Task: estimate the DFT (PBEsol) result for Hf2 Nb3 (Fmmm) ((100) in-plane biaxial strain of +0.75%).
Answer: theoretical bandgap 0.00 eV

Q: What does DFT (PBE) give for Al2 In1 N3 (Cmc21) ((001) in-plane biaxial strain of +3%) (remark: without LO-TO splitting)?
A: The top zone-centre optical mode is 664 cm⁻¹.

Task: estimate the PBE+rVV10L result for Mo1 Se2 Te2 W1 (P3m1) ((0001) in-plane biaxial strain of -1.5%) (remark: doubtful: the k-points may have missed a band edge, or a crossing of bands).
Answer: me* 0.43 mₑ

Q: What does MACE-MPA-0 (machine-learned potential) give for Co1 Pd1 Ru1 Si6 (I4mm)?
A: The E_f is -0.33 eV atom⁻¹.

Q: What does DFT (PBEsol) give for a sheet of Se2 W1?
A: The me* is 0.35 mₑ.

Q: What does DFT (PBE) give for C2 Nb1 Ta1 V1 (R3m) (+2.25% strain along the [0001] axis, no transverse cell relaxation)?
A: The density of states within about 0.2 eV of the Fermi energy is 0.424 states/eV per atom, the strain-induced change in total energy is 8.165 meV per atom and the uniaxial normal stress (compression negative) is 9.441 GPa.

Task: estimate the PBE+U result for Ba2 Mn1 O6 Te1 (I4/mmm).
Answer: volume per atom 14.3 Å^3/atom
Measurements on Ba2 Mn1 O6 Te1 (Fm-3m) find a volume of 13.82 Å³/atom (2 K, diffraction).

Task: estimate the SevenNet-l3i5+D3(BJ) (machine-learned potential) result for Be2 Cl1 N2 Y1 (P-6m2) (remark: without LO-TO splitting).
Answer: top zone-centre optical mode 732 cm⁻¹

Task: estimate the optB86b-vdW result for Ge4 Mo1 V1 (P21/m) (uniaxially strained by -2% along [100]).
Answer: theoretical bandgap 0.00 eV

Q: What does DFT (PBEsol) give for matlockite PbFCl (under 2 GPa) (remark: doubtful)?
A: The static k value is 28.6.

Q: What does DFT-LDA give for Ga1 O6 Sc3 (R3)?
A: The E_f is -3.44 eV atom⁻¹.

Q: What does MACE-MPA-0 (machine-learned potential) give for Mg1 O7 Zn6 (C2/m)?
A: The E_f is -1.63 eV atom⁻¹.

Q: What does DFT-LDA give for Fe1 Mn2 Pt3 (Cmmm)?
A: The maximum spin magnetic moment on a single atom is 2.737 Bohr magnetons.

Q: What does DFT-LDA give for Mo1 O5 Zr1 (Pm) (remark: doubtful)?
A: The me* is 0.75 mₑ.

Q: What does BLYP give for Hf1 O8 V3 (Pmmm) ((001) in-plane biaxial strain of +4.5%)?
A: The magnetic moment per atom is 0.25 μB per atom.

Task: estimate the DFT-LDA result for Ba1 Ga2 O4 (Cc).
Answer: directionally averaged hole effective mass (harmonic mean) 1.427 mₑ